DD-r2SCANH run on monoclinic C4H9NO4Se [Pc], -0.8% biaxial strain in the (001) plane finished: computed minimum direct energy gap = 7.321 eV
PBEsol run on B6NP4As [P3m1] finished: computed minimum direct energy gap = 0.153 eV
r2SCAN+D3(BJ) run on cubic Rb2SiH6 [Fm-3m], on the lattice of Cs2SiH6 finished: computed minimum direct energy gap = 2.691 eV
MN12-L run on NiAs-type magnesium telluride [P6_3/mmc], +2% uniaxial strain along [11-20], other dimensions held finished: computed minimum direct energy gap = 3.087 eV; vs experiment: unstrained MgTe (F-43m): band gap 3.5 eV (quoted in the Experimental column of Table 1)
DD-r2SCANH run on orthorhombic H4Hg2As2BrCl [Pmm2] finished: computed minimum direct energy gap = 3.519 eV
LDA run on trigonal Mg5ZnS4Te2 [P3m1] finished: computed minimum direct energy gap = 0.599 eV
HSE06 run on rhombohedral MgCd2Zn4Te7 [R3m], at 1 GPa finished: computed minimum direct energy gap = 1.852 eV
HSE06 run on orthorhombic BaSr3SeTe3 [Amm2], +2% biaxial strain in the (010) plane finished: computed minimum direct energy gap = 2.538 eV, harmonic mean of the directional hole effective masses = 0.426 m_0, energy relative to the unstrained structure = 7.605 meV per atom, half-trace of the in-plane stress tensor (compression negative) = 1.574 GPa
LDA run on monoclinic Ag4C4N4Te3S [Pm], +4.5% biaxial strain in the (001) plane, other dimensions held finished: computed minimum direct energy gap = 1.632 eV
DD-r2SCANH run on InAlO3 [R3c], -1.5% biaxial strain in the (0001) plane finished: computed minimum direct energy gap = 5.568 eV
HSEsol run on triclinic ordered Hf0.125Ti0.875O2 [P1], -1% uniaxial strain along [001] finished: computed minimum direct energy gap = 3.843 eV
r2SCAN0 run on C12H6N2O2S2 [P21/c], at 6 GPa finished: computed minimum direct energy gap = 2.195 eV